Calculated properties

According to DD-PBE0, a neutral Sc-on-Y antisite in Y3Sc2Al3O12 in Ia-3d (80-atom cell) has a calculated maximum gap around the Fermi energy of 6.956 eV and a calculated E<sub>LUMO</sub> − E<sub>HOMO</sub> of 6.956 eV. Experimentally, undoped Y3Sc2Al3O12 (garnet, Ia-3d) has a band gap of 6.0 eV (298 K).

At the HSE06 level, a neutral scandium antisite on the bismuth site (Sc<sub>Bi</sub>) (site 2 of 2) in Bi<sub>2</sub>ScNaO<sub>6</sub> in R3 (30-atom host supercell) shows a calculated maximum gap around the Fermi energy of 2.183 eV and a calculated E<sub>LUMO</sub> − E<sub>HOMO</sub> of 2.183 eV.

At the DD-PBE0 level, Si substituting for P (site 3 of 5) in In5GaP5Sb in Pmm2 (1 in 20) (remark: doubtful) shows a calculated maximum gap around the Fermi energy of 0.249 eV and a cell spin magnetic moment of 1 Bohr magnetons.

At the HSE06 level, a lutetium-on-scandium substitution (Lu<sub>Sc</sub>) in AlScLa<sub>2</sub>O<sub>6</sub> in P2<sub>1</sub>/c (1 of 4 replaced) shows a calculated maximum gap around the Fermi energy of 5.964 eV and a calculated E<sub>LUMO</sub> − E<sub>HOMO</sub> of 5.964 eV.

At the PBEsol level, GeCu<sub>2</sub>O<sub>4</sub> in Fddd (remark: doubtful) shows a calculated maximum gap around the Fermi energy of 0.280 eV.

At the PBEsol+SOC level, a neutral hafnium-site vacancy (V<sub>Hf</sub>) in HfK<sub>2</sub>TeO<sub>6</sub> in Fm-3m (40-atom host supercell) (remark: doubtful: the moment doesn't fit the electron count, so bands are partly filled on this k-mesh) shows a calculated maximum gap around the Fermi energy of 2.209 eV and a calculated E<sub>LUMO</sub> − E<sub>HOMO</sub> of 0.000 eV.

At the HSE06 level, a neutral La interstitial in NaLa2TlTe4 in P2/m (32-atom cell) shows a calculated maximum gap around the Fermi energy of 1.174 eV and a calculated E<sub>LUMO</sub> − E<sub>HOMO</sub> of 0.000 eV.

According to HSE06, a neutral tellurium antisite on the cadmium site (Te<sub>Cd</sub>) (site 1 of 4) in Cd<sub>6</sub>SSe<sub>2</sub>Te<sub>3</sub> in Pmm2 (24-atom host supercell) has a calculated maximum gap around the Fermi energy of 0.246 eV, a calculated E<sub>LUMO</sub> − E<sub>HOMO</sub> of 0.000 eV, a cell spin magnetic moment of 0.000 Bohr magnetons and a maximum site-projected spin moment of 0.000 Bohr magnetons.

At the HISS level, P substituting for O (5-fold site) in BaPbO3 in Imma (1 in 18) shows a calculated maximum gap around the Fermi energy of 0.694 eV, a calculated E<sub>LUMO</sub> − E<sub>HOMO</sub> of 0.694 eV, a cell spin magnetic moment of 1 Bohr magnetons and a maximum site-projected spin moment of 0.579 Bohr magnetons.

According to r2SCAN+rVV10, Bi substituting for Al in 2H-CuAlO2 in P63/mmc (1 in 8) has a calculated maximum gap around the Fermi energy of 1.536 eV and a calculated E<sub>LUMO</sub> − E<sub>HOMO</sub> of 1.536 eV.

At the PBEsol level, a neutral Ga vacancy (4-fold site) in ZnGa2O4 in Imma (28-atom cell) shows a calculated maximum gap around the Fermi energy of 1.463 eV and a calculated E<sub>LUMO</sub> − E<sub>HOMO</sub> of 0.000 eV.

At the evGW@r2SCAN level, Fe substituting for Sn in La2Sn2O7 in Fd-3m (1 in 8) shows a calculated maximum gap around the Fermi energy of 2.877 eV and a calculated E<sub>LUMO</sub> − E<sub>HOMO</sub> of 2.877 eV. In experiments on undoped La2Sn2O7 (cubic, Fd-3m), the optical gap is 3.93 eV (hydrothermal powder, 13 nm crystallites, from absorption edge, UV-vis diffuse reflectance).

At the HSE06 level, Cd substituting for Al (site 1 of 2) in HgAl2S4 in I-4 (1 in 10) shows a calculated maximum gap around the Fermi energy of 2.744 eV, a calculated E<sub>LUMO</sub> − E<sub>HOMO</sub> of 0.000 eV, a cell spin magnetic moment of 1 Bohr magnetons and a maximum site-projected spin moment of 0.110 Bohr magnetons.

At the HSE06 level, a gold-on-copper substitution (Au<sub>Cu</sub>) (4-fold site) in α-copper(II) orthovanadate (1 of 6 replaced) shows a calculated maximum gap around the Fermi energy of 2.116 eV, a calculated E<sub>LUMO</sub> − E<sub>HOMO</sub> of 0.419 eV, a cell spin magnetic moment of 4 Bohr magnetons and a maximum site-projected spin moment of 0.754 Bohr magnetons. As measured, undoped Cu3V2O8 (P-1) has a band gap of 2.18 eV (powder, diffuse reflectance).

At the HISS+SOC level, a titanium-on-iron substitution (Ti<sub>Fe</sub>) (site 2 of 2) in β-iron disilicide (1 of 8 replaced) shows a calculated maximum gap around the Fermi energy of 0.453 eV and a calculated E<sub>LUMO</sub> − E<sub>HOMO</sub> of 0.453 eV. Experimentally, undoped FeSi2 (orthorhombic β, Cmce) has a band gap of 0.85 eV (298 K, direct).

At the AM05 level, NiAs-type barium oxide shows a calculated maximum gap around the Fermi energy of 2.515 eV and a calculated E<sub>LUMO</sub> − E<sub>HOMO</sub> of 2.515 eV. When BaO (Fm-3m) is measured, the band gap is 4.2 eV (single crystal).

According to r2SCAN, Si substituting for Al (site 1 of 2) in In5Al2P7 in P1 (1 in 4) has a calculated maximum gap around the Fermi energy of 1.446 eV and a calculated E<sub>LUMO</sub> − E<sub>HOMO</sub> of 0.000 eV.

According to DD-r2SCANH, a neutral mercury antisite on the cadmium site (Hg<sub>Cd</sub>) in HgCd<sub>2</sub>Mg<sub>2</sub>Te<sub>5</sub> in C2 (30-atom host supercell) has a calculated maximum gap around the Fermi energy of 2.148 eV and a calculated E<sub>LUMO</sub> − E<sub>HOMO</sub> of 2.148 eV.

According to HSE06, a neutral cadmium-site vacancy (V<sub>Cd</sub>) in ilmenite cadmium metastannate (40-atom host supercell) has a calculated maximum gap around the Fermi energy of 2.279 eV, a calculated E<sub>LUMO</sub> − E<sub>HOMO</sub> of 0.000 eV, a cell spin magnetic moment of 2 Bohr magnetons and a maximum site-projected spin moment of 0.269 Bohr magnetons. In the lab, undoped CdSnO3 (ilmenite, R-3) shows a band gap of 3.07 eV.

At the HSE06 level, a neutral lithium-site vacancy (V<sub>Li</sub>) in Ti<sub>2</sub>ScLiO<sub>6</sub> in R3 (40-atom host supercell) shows a calculated maximum gap around the Fermi energy of 4.325 eV, a calculated E<sub>LUMO</sub> − E<sub>HOMO</sub> of 0.000 eV, a cell spin magnetic moment of 1 Bohr magnetons and a maximum site-projected spin moment of 0.174 Bohr magnetons.

At the HISS level, a sheet of Mn2CoO6 shows a calculated maximum gap around the Fermi energy of 3.910 eV, a calculated E<sub>LUMO</sub> − E<sub>HOMO</sub> of 3.910 eV and a maximum site-projected spin moment of 2.795 Bohr magnetons.

According to N12, Sr<sub>5</sub>BaO<sub>6</sub> in C2/m has a calculated maximum gap around the Fermi energy of 3.079 eV and a calculated E<sub>LUMO</sub> − E<sub>HOMO</sub> of 3.079 eV.

According to HSE06+D3(BJ), Bi substituting for S in Ga4Se3S in C2/m (1 in 4) (remark: doubtful) has a calculated maximum gap around the Fermi energy of 0.962 eV.

According to HSE06, a phosphorus-on-sulfur substitution (P<sub>S</sub>) in TlGdS<sub>2</sub> in R-3m (P doping level: 7.14%) has a calculated maximum gap around the Fermi energy of 1.312 eV and a calculated E<sub>LUMO</sub> − E<sub>HOMO</sub> of 0.000 eV.